{"formula": "MnFePt6", "sg": "P4/mmm", "case": "+0.5% biaxial strain in the (100) plane", "xc": "PBEsol", "average volume per atom [Å^3/atom]": 15}
{"formula": "TaP", "sg": "Fm-3m", "xc": "PBEsol", "DOS within ~0.2 eV of E_F [states/eV per atom]": 0.677, "average v_F [10⁵ m/s]": 7.228, "Hill shear modulus [GPa]": 83.98, "Young's modulus (Voigt–Reuss–Hill average) [GPa]": 221.1, "ΔE relative to the WC-type structure [meV per atom]": 532.8, "Hill-averaged Poisson ratio": 0.316}
{"formula": "GeHfO2S", "sg": "P4/mmm", "xc": "SevenNet-0 (machine-learned potential)", "ΔE_f [eV atom⁻¹]": -1.7}
{"formula": "monoclinic Hg3S2Se", "sg": "Cm", "xc": "Stillinger-Weber (force field)", "average volume per atom [Å^3/atom]": 26}
{"formula": "NbReS4 (niobium rhenium sulfide)", "case": "2D form", "xc": "HSE06@PBE", "E_vac − E_VBM [eV]": 6.0}
{"formula": "AgMn4O8", "sg": "R-3m", "xc": "MACE-MPA-0 (machine-learned potential)", "average volume per atom [Å^3/atom]": 14}
{"formula": "monoclinic Ge3N8Zr3", "sg": "C2", "case": "(100)-plane biaxial strain: -0.5%", "xc": "PBEsol", "effective mass of electrons [m₀]": 0.61}
{"formula": "orthorhombic MoO4Te", "sg": "Cmmm", "xc": "PBEsol", "DOS within ~0.2 eV of E_F [states/eV per atom]": 0.282, "spin polarisation of the electronic states near the Fermi level [%]": 88.33, "maximum spin magnetic moment on a single atom [μ_B]": 1.646}
{"formula": "Si2CGe", "sg": "P3m1", "xc": "LDA", "remark": "doubtful: it includes the strain energy of another functional's geometry", "ΔE_f [eV atom⁻¹]": 0.4}
{"formula": "orthorhombic RbPtNiF5 (rubidium platinum nickel fluoride)", "sg": "Imma", "xc": "PBE+U", "maximum spin magnetic moment on a single atom [μ_B]": 1.830}
{"formula": "monoclinic ordered Ge0.25Si0.75", "sg": "P2/m", "case": "(100)-plane biaxial strain: -0.8%", "xc": "r²SCAN", "lowest q = 0 optical phonon frequency ν_opt (minus sign if imaginary) [1/cm]": 88.06}
{"formula": "SrPd2Ge2", "sg": "I4/mmm", "case": "at 8 GPa", "xc": "PBE", "average volume per atom [Å^3/atom]": 19}
{"formula": "Mg2CdZnO4", "sg": "C2/m", "case": "+2% biaxial strain in the (100) plane, other dimensions held", "xc": "HSE06+D3(BJ)-ATM", "calculated band gap E_g [eV]": 2.2}
{"formula": "hexagonal W2TaN3 (tungsten tantalum nitride)", "sg": "P-6m2", "xc": "PBE", "DOS within ~0.2 eV of E_F [states/eV per atom]": 0.467, "orientationally averaged unscreened plasma frequency [eV]": 5.835, "ω_p (basal plane) [eV]": 6.226, "(ρλ)_avg over directions [10⁻¹⁶ Ω m²]": 8.243, "bulk resistivity × MFP, basal plane [10⁻¹⁶ Ω m²]": 7.265, "ρ × λ parallel to the c axis [10⁻¹⁶ Ω m²]": 11.28}
{"formula": "monoclinic ordered GeS0.5Te0.5", "sg": "Cm", "case": "(100)-plane biaxial strain: -2.25%", "xc": "LDA", "ΔE vs. the undeformed cell [meV per atom]": 8.160, "⟨σ_∥⟩ (tension positive) [GPa]": -2.604}
{"formula": "rhombohedral Sc2Co17B3 (scandium cobalt boride)", "sg": "R-3m", "xc": "PBE", "ΔE_f [eV atom⁻¹]": -0.1}
{"formula": "Mo6PbS8 Chevrel phase", "case": "(0001)-plane biaxial strain: +1.2%", "xc": "PET-OMat-S (machine-learned potential)", "average volume per atom [Å^3/atom]": 20, "experiment": "unstrained Mo6PbS8 (R-3): volume 18.63 Å³/atom (diffraction)"}
{"formula": "orthorhombic Au-Ag-Sn compound Au3Ag3Sn2", "sg": "Pmm2", "case": "uniaxial ε_[010] = +1.6%, ε_⊥ = 0", "xc": "LDA", "remark": "doubtful", "DOS within ~0.2 eV of E_F [states/eV per atom]": 0.297}
{"formula": "rhombohedral PdCoSi4 (palladium cobalt silicide)", "sg": "R-3m", "case": "at a pressure of 1.5 GPa", "xc": "SCAN", "calculated band gap E_g [eV]": 0.0}
{"formula": "hexagonal CoNb3S6 (cobalt niobium sulfide)", "sg": "P6322", "case": "(0001)-plane biaxial strain: +3%", "xc": "GFN1-xTB (tight binding)", "average volume per atom [Å^3/atom]": 16}
{"formula": "trigonal Al8As3P2Sb3", "sg": "P3m1", "case": "+1.2% [0001] uniaxial strain", "xc": "r²SCAN", "lattice parameter a [Å]": 4.089, "lattice parameter c [Å]": 27.40, "crystallographic density D_x [g/cm^3]": 3.633, "average nearest-neighbor distance [Å]": 2.491, "shortest bond length from Al to its first coordination sphere [Å]": 2.393, "distance from Al to its farthest first-shell neighbor [Å]": 2.688}
{"formula": "monoclinic GaNbO4 (gallium niobium oxide)", "sg": "P21/c", "xc": "PBEsol", "average volume per atom [Å^3/atom]": 10, "experiment": "GaNbO4 (C2): volume 12.59 Å³/atom (diffraction)"}
{"formula": "tetragonal HfO2", "case": "(110)-plane biaxial strain: +2%", "xc": "r²SCAN", "remark": "without LO-TO splitting", "highest Γ-point phonon frequency [1/cm]": 673, "experiment": "unstrained HfO2 (monoclinic, P21/c): highest zone-centre phonon 774 cm⁻¹ (highest Raman-active mode, Raman spectroscopy)"}
{"formula": "trigonal ordered Ga0.5Al0.5N", "sg": "P3m1", "case": "+1% [0001] uniaxial strain", "xc": "PBEsol", "mean ε_trans [%]": -0.190}